Computed values

Task: estimate the AM05 result for cubic InN (P = 2.5 GPa).
Answer: calculated band gap 0.00 eV
Measurements on InN (zincblende, F-43m) at ambient pressure find a band gap of 0.61 eV (direct).

Task: estimate the r2SCAN+rVV10 result for CoIr₃Sb₄Se₄ in R3, No. 146.
Answer: calculated band gap 1.01 eV

Q: What does HSE06 give for ordered Mg₀.₅Cd₀.₅S₀.₂₅Te₀.₇₅ in Cm, No. 8 (-2.4% biaxial strain parallel to (001))?
A: The calculated band gap is 2.01 eV.

Task: estimate the SCAN result for AlGa3P2AsSb in Pmm2 (remark: doubtful).
Answer: electron effective mass m* 0.18 m0

Task: estimate the HSE06 result for h-TiAl₂.
Answer: V/N 15.7 Å³ per atom
As measured, it has a volume of 16.09 Å³/atom (diffraction).

Q: What does PBEsol give for AgCd₂GaSe₄ in I-42m, No. 121?
A: The formation energy is -0.49 eV/atom.

Task: estimate the r²SCAN result for Ag2TeF6 in P-31m (remark: doubtful: it relaxed to a cell whose proportions differ from the given one's by over 8%).
Answer: electron effective mass m* 0.58 m0

Q: What does SOGGA give for Cd4MgSeTe4 in I-4m2?
A: The V/N is 32.4 Å³ per atom.

Task: estimate the PBEsol result for PbSnSSe in R3m, No. 160 (under uniaxial strain of +1.6% in the [1-100] direction, other dimensions fixed).
Answer: elastic strain energy 1.934 meV/atom and longitudinal stress in uniaxial tension (+) or compression (−) 1.453 GPa

Q: What does PET-MAD-S 1.6 (machine-learned potential) give for GeSiS4 in I-4 (remark: without LO-TO splitting)?
A: The ω_max(Γ) is 512 cm⁻¹.

Task: estimate the PBEsol result for Ba2InO3Cl in P4/nmm.
Answer: ε_s 25.3

Task: estimate the HISS result for M-type LuTaO₄ (under uniaxial strain of -1.5% in the [001] direction, other dimensions fixed).
Answer: calculated lowest direct bandgap 6.703 eV

Task: estimate the PBEsol result for PbHgSSe in P3m1, No. 156.
Answer: Debye temperature Θ_D from the average sound velocity 152.9 K

Q: What does r²SCAN give for Co₂InB₂ in Cmmm, No. 65?
A: The V/N is 10.2 Å³ per atom.

Task: estimate the PET-OMat-S (machine-learned potential) result for Y₄NiCu₃ in P4/mmm, No. 123.
Answer: modulus of rigidity (Hill average) 30.93 GPa, Hill-averaged Young's modulus 81.20 GPa, c11 109.4 GPa, c12 53.68 GPa, c13 54.24 GPa and c33 108.0 GPa

Task: estimate the PET-MAD-S 1.6 (machine-learned potential) result for ordered Hf₀.₅Zr₀.₅N in P6₃/mmc, No. 194.
Answer: lowest ω_opt(Γ) (< 0 if imaginary) 85.89 cm⁻¹

Task: estimate the HSE12s result for MoP₂ in Cmc2₁, No. 36.
Answer: average DOS within approximately ±0.2 eV of the Fermi level 0.118 states/eV per atom

Task: estimate the r²SCAN result for ReFeB2 in Amm2 (on the lattice of MnFeB2).
Answer: total magnetic moment per atom 0.48 μB/atom

Task: estimate the MS1 result for Y₂InSi in Amm2, No. 38.
Answer: V/N 25.1 Å³ per atom

Task: estimate the HSE06+D3 result for GaAlS2 in P-6m2 (remark: without LO-TO splitting).
Answer: ω_max(Γ) 506 cm⁻¹

Task: estimate the r²SCAN result for Y₂LuAlS₆ in R3, No. 146.
Answer: electron effective mass m* 1.03 m0

Q: What does r²SCAN give for LiCa2AsO in P4/mmm?
A: The V/N is 17.9 Å³ per atom.

Q: What does HSE06 give for ordered Mg₀.₂₅Zn₀.₅Cd₀.₂₅Te in Pm, No. 6?
A: The calculated band gap is 1.98 eV.

Q: What does DSH give for Ga₂CO in I-42d, No. 122?
A: The calculated band gap is 2.93 eV.